First-principles data

## NiCo (P2/m, no. 10)
r2SCAN+rVV10 results
remark: doubtful: it includes the strain energy of another functional's geometry
formation energy from the elements: -0.01 eV per atom

## TiNbNi2Zn2 (P-3m1)
PBEsol results
formation energy from the elements: -0.31 eV per atom

## V4AlC2P (P-6m2, no. 187)
OFR2 results
remark: doubtful: it includes the strain energy of another functional's geometry
formation energy from the elements: -0.70 eV per atom

## BiTe2Cl4 (P-1, no. 2)
rev-vdW-DF2 results
formation energy from the elements: -0.76 eV per atom

## Ca2Mg2CuSe5 (Imm2, no. 44)
HSE06 results
remark: doubtful: it includes the strain energy of another functional's geometry
formation energy from the elements: -1.34 eV per atom

## Co3PtNi3 (P63/m, no. 176)
MACE-MPA-0 (machine-learned potential) results
formation energy from the elements: -0.02 eV per atom

## Y3C (Immm, no. 71)
r2SCAN results
formation energy from the elements: -0.29 eV per atom

## Ag2GeTe3 (Cmc21, no. 36)
PBEsol results
formation energy from the elements: -0.01 eV per atom

## Co6HfZrTiSi6 (Fmm2, no. 42)
r2SCAN results
formation energy from the elements: -0.67 eV per atom

## BaCaGe (Pnma, no. 62)
PET-MAD-S 1.6 (machine-learned potential) results
formation energy from the elements: -0.73 eV per atom

## CaN6 (Fddd, no. 70)
WC results
formation energy from the elements: -0.33 eV per atom
experiment: formation enthalpy = 14.6 kJ/mol

## brannerite UTi2O6
optPBE-vdW results
remark: doubtful: it includes the strain energy of another functional's geometry
formation energy from the elements: -3.37 eV per atom
experiment: formation enthalpy = -2978 kJ/mol (for the composition U₀.₉₇Ti₂.₀₃O₆, at 298 K, by oxide melt solution calorimetry)

## Ti4Rh2Pt2Cu3AgAl4 (I-42m, no. 121)
r2SCAN+SOC results
formation energy from the elements: -0.68 eV per atom

## Sr2LaF8 (Immm, no. 71)
HSE06 results
remark: doubtful: it includes the strain energy of another functional's geometry
formation energy from the elements: -3.62 eV per atom

## Ba2Ru3O10 (C2/m, no. 12)
PBEsol results
formation energy from the elements: -1.62 eV per atom

## RbMgAgTe2 (I-4m2, no. 119)
PBEsol results
formation energy from the elements: -0.75 eV per atom

## Ti3Mn5 (Im-3m, no. 229)
RPA@PBEsol results
remark: doubtful: it includes the strain energy of another functional's geometry
formation energy from the elements: -0.17 eV per atom

## TiTa2Nb2 (C2/m, no. 12)
r2SCAN results
formation energy from the elements: 0.02 eV per atom

## Ti5In (P-62m, no. 189)
BEEF-vdW results
remark: doubtful: it includes the strain energy of another functional's geometry
formation energy from the elements: -0.03 eV per atom

## Zr3Te2Se (Cmcm, no. 63)
r2SCAN results
formation energy from the elements: -1.09 eV per atom

## Nb2Te (P4/nmm, no. 129), two-dimensional structure, layer number N = 1
rVV10 results
formation energy from the elements: -0.16 eV per atom

## ordered Cs2Ba0.5Ca0.5Cl2I0.5Br1.5 (Amm2, no. 38)
HSE06 results
formation energy from the elements: -2.22 eV per atom

## Sc4AgAuHgAl (C2/m, no. 12)
HSE06 results
formation energy from the elements: -0.55 eV per atom

## ordered Hf0.25Zr0.25Ti0.5NbGe (Amm2, no. 38)
r2SCAN results
formation energy from the elements: -0.65 eV per atom